Computed values

crystal	space group	lab value	theory	volume [Å³/atom]
CsRbAgP	Ama2	-	PET-OMat-S+D3(BJ) (machine-learned potential)	32
tetragonal Cu4CaSrO4	I-4m2	-	r²SCAN	14
rhombohedral WTi6O12	R-3	-	GGA-PBEsol	10
rhombohedral Rh3Np	R-3m	Rh3Np (Pm-3m): volume = 16.41 Å³/atom (diffraction)	LDA	15
In2AlSb3	Cm	-	PET-OMat-S (machine-learned potential)	27
monoclinic BiSc2SbTe6	Pm	-	SevenNet-0+D3(BJ) (machine-learned potential)	30
monoclinic ordered V8Al0.5In0.5	C2/m	-	PET-MAD-S 1.6 (machine-learned potential)	14
rhombohedral ZnCu2AuY4	R-3m	-	r²SCAN	22
chalcopyrite AlAgSe2	-	volume = 23.83 Å³/atom (diffraction)	PET-MAD-S 1.6+D3(BJ) (machine-learned potential)	24
monoclinic AuYSrSe3	P2_1/m	-	HSE	26
PbRuO3	P63mc	-	SG4	15
V2CuGa	P21/m	-	vdW-DF2	15
tetragonal In2Ni2Co2ZrHf	P-4m2	-	GGA-PBEsol	15
tetragonal Ge2Si	I4_1/amd	-	GGA-PBEsol	22
YCo2Ga2	P4/nmm	-	MACE-MPA-0 (machine-learned potential)	16
Ba2SiSe4	P21/m	-	HSE	31